{"compound": "trippkeite (copper(II) metaarsenite)", "method": "r2SCAN0", "bulk modulus B_0 [GPa]": 39}
{"compound": "crednerite CuMnO₂", "method": "optB86b-vdW", "bulk modulus B_0 [GPa]": 117, "experiment": "bulk modulus 116 GPa (monoclinic distorted delafossite, powder, synchrotron XRD in diamond anvil cell)"}
{"compound": "triclinic copper tungstate", "space_group": "P1̄", "method": "vdW-DF-cx, Reuss's bound, as under hydrostatic pressure", "bulk modulus B_0 [GPa]": 85, "experiment": "bulk modulus 139 GPa"}
{"compound": "antifluorite lithium oxide", "method": "RPBE", "bulk modulus B_0 [GPa]": 73, "experiment": "bulk modulus 75 GPa (antifluorite (alpha), powder XRD under pressure)"}